Calculated properties

When Na4CaFe3P4O16 (P-1) is calculated with a learned potential, harmonic, on a structure that the potential relaxed and DFT didn't, the frequency of the softest zone-centre optic mode with a machine-learning interatomic potential (negative when imaginary) is 69 cm^-1, the highest zone-centre mode wavenumber from an ML force field neglecting LO/TO splitting is 1143 cm^-1, the lowest cell-doubling zone-boundary phonon frequency (MLIP, imaginary modes shown as negative) is -29 cm^-1, the largest imaginary phonon frequency from a machine-learning potential (given as negative, 0 if none) is -29 cm^-1 and the highest phonon wavenumber calculated with a machine-learning force field is 1165 cm^-1. We ran a learned potential, harmonic, on a structure that the potential relaxed and DFT didn't on WO3 (P63/m) and found that its frequency of the softest zone-centre optic mode with a machine-learning interatomic potential (negative when imaginary) is 40 cm^-1, its highest zone-centre mode wavenumber from an ML force field neglecting LO/TO splitting is 1041 cm^-1, its lowest cell-doubling zone-boundary phonon frequency (MLIP, imaginary modes shown as negative) is 17 cm^-1, its largest imaginary phonon frequency from a machine-learning potential (given as negative, 0 if none) is 0 cm^-1, its highest phonon wavenumber calculated with a machine-learning force field is 1043 cm^-1 and its average vibrational frequency calculated with a machine-learned force field is 415 cm^-1. When Ba6NiHf5O18 (R-3m) is calculated with a learned potential, harmonic, on a structure that the potential relaxed and DFT didn't, the frequency of the softest zone-centre optic mode with a machine-learning interatomic potential (negative when imaginary) is -32 cm^-1, the highest zone-centre mode wavenumber from an ML force field neglecting LO/TO splitting is 853 cm^-1, the lowest cell-doubling zone-boundary phonon frequency (MLIP, imaginary modes shown as negative) is -38 cm^-1, the largest imaginary phonon frequency from a machine-learning potential (given as negative, 0 if none) is -38 cm^-1 and the highest phonon wavenumber calculated with a machine-learning force field is 854 cm^-1. We ran a learned potential, harmonic, on a structure that the potential relaxed and DFT didn't on Zr11Al7 (P-31m) and found that its frequency of the softest zone-centre optic mode with a machine-learning interatomic potential (negative when imaginary) is 80 cm^-1, its highest zone-centre mode wavenumber from an ML force field neglecting LO/TO splitting is 305 cm^-1, its lowest cell-doubling zone-boundary phonon frequency (MLIP, imaginary modes shown as negative) is 52 cm^-1, its largest imaginary phonon frequency from a machine-learning potential (given as negative, 0 if none) is 0 cm^-1, its highest phonon wavenumber calculated with a machine-learning force field is 308 cm^-1 and its average vibrational frequency calculated with a machine-learned force field is 191 cm^-1. When Ag (Pmna) is calculated with a learned potential, harmonic, on a structure that the potential relaxed and DFT didn't, the frequency of the softest zone-centre optic mode with a machine-learning interatomic potential (negative when imaginary) is -4 cm^-1, the highest zone-centre mode wavenumber from an ML force field neglecting LO/TO splitting is 190 cm^-1, the lowest cell-doubling zone-boundary phonon frequency (MLIP, imaginary modes shown as negative) is 3 cm^-1 and the highest phonon wavenumber calculated with a machine-learning force field is 197 cm^-1. We ran a learned potential, harmonic, on a structure that the potential relaxed and DFT didn't on BaY3Cu4 (Pmmm) (element: Ba) and found that its frequency of the softest zone-centre optic mode with a machine-learning interatomic potential (negative when imaginary) is 30 cm^-1, its highest zone-centre mode wavenumber from an ML force field neglecting LO/TO splitting is 235 cm^-1, its lowest cell-doubling zone-boundary phonon frequency (MLIP, imaginary modes shown as negative) is 10 cm^-1, its largest imaginary phonon frequency from a machine-learning potential (given as negative, 0 if none) is 0 cm^-1, its highest phonon wavenumber calculated with a machine-learning force field is 243 cm^-1 and its average vibrational frequency calculated with a machine-learned force field is 117 cm^-1. We ran a learned potential, harmonic, on a structure that the potential relaxed and DFT didn't on Sr2Tl (P63/mmc) and found that its frequency of the softest zone-centre optic mode with a machine-learning interatomic potential (negative when imaginary) is 37 cm^-1, its highest zone-centre mode wavenumber from an ML force field neglecting LO/TO splitting is 129 cm^-1, its lowest cell-doubling zone-boundary phonon frequency (MLIP, imaginary modes shown as negative) is -45 cm^-1, its largest imaginary phonon frequency from a machine-learning potential (given as negative, 0 if none) is -45 cm^-1 and its highest phonon wavenumber calculated with a machine-learning force field is 146 cm^-1. We ran a learned potential, harmonic, on a structure that the potential relaxed and DFT didn't on LaTiTaO6 (P312) and found that its frequency of the softest zone-centre optic mode with a machine-learning interatomic potential (negative when imaginary) is -32 cm^-1, its highest zone-centre mode wavenumber from an ML force field neglecting LO/TO splitting is 767 cm^-1, its lowest cell-doubling zone-boundary phonon frequency (MLIP, imaginary modes shown as negative) is -11 cm^-1, its largest imaginary phonon frequency from a machine-learning potential (given as negative, 0 if none) is -32 cm^-1 and its highest phonon wavenumber calculated with a machine-learning force field is 780 cm^-1. When Ba7Zn2In2O7 (I4/mmm) is calculated with a learned potential, harmonic, on a structure that the potential relaxed and DFT didn't, the frequency of the softest zone-centre optic mode with a machine-learning interatomic potential (negative when imaginary) is 8 cm^-1, the highest zone-centre mode wavenumber from an ML force field neglecting LO/TO splitting is 395 cm^-1, the lowest cell-doubling zone-boundary phonon frequency (MLIP, imaginary modes shown as negative) is -51 cm^-1, the largest imaginary phonon frequency from a machine-learning potential (given as negative, 0 if none) is -51 cm^-1 and the highest phonon wavenumber calculated with a machine-learning force field is 406 cm^-1. We ran a learned potential, harmonic, on a structure that the potential relaxed and DFT didn't on LiGdTi2O6 (Cmc21) and found that its frequency of the softest zone-centre optic mode with a machine-learning interatomic potential (negative when imaginary) is 77 cm^-1, its highest zone-centre mode wavenumber from an ML force field neglecting LO/TO splitting is 852 cm^-1, its lowest cell-doubling zone-boundary phonon frequency (MLIP, imaginary modes shown as negative) is 9 cm^-1, its largest imaginary phonon frequency from a machine-learning potential (given as negative, 0 if none) is 0 cm^-1, its highest phonon wavenumber calculated with a machine-learning force field is 889 cm^-1 and its average vibrational frequency calculated with a machine-learned force field is 368 cm^-1. We ran a learned potential, harmonic, on a structure that the potential relaxed and DFT didn't on AlVO4 (P3121) (element: V) and found that its frequency of the softest zone-centre optic mode with a machine-learning interatomic potential (negative when imaginary) is 33 cm^-1, its highest zone-centre mode wavenumber from an ML force field neglecting LO/TO splitting is 1042 cm^-1, its lowest cell-doubling zone-boundary phonon frequency (MLIP, imaginary modes shown as negative) is 29 cm^-1, its largest imaginary phonon frequency from a machine-learning potential (given as negative, 0 if none) is 0 cm^-1, its highest phonon wavenumber calculated with a machine-learning force field is 1054 cm^-1 and its average vibrational frequency calculated with a machine-learned force field is 456 cm^-1. In experiments on PdS (tetragonal PdS, P42/m), the highest zone-centre phonon is 400.1 cm⁻¹ (ceramic, 10 K, Raman scattering). We ran a learned potential, harmonic, on a structure that the potential relaxed and DFT didn't on PdS (P63/mmc) and found that its frequency of the softest zone-centre optic mode with a machine-learning interatomic potential (negative when imaginary) is 103 cm^-1, its highest zone-centre mode wavenumber from an ML force field neglecting LO/TO splitting is 238 cm^-1, its lowest cell-doubling zone-boundary phonon frequency (MLIP, imaginary modes shown as negative) is 48 cm^-1, its largest imaginary phonon frequency from a machine-learning potential (given as negative, 0 if none) is -35 cm^-1 and its highest phonon wavenumber calculated with a machine-learning force field is 293 cm^-1.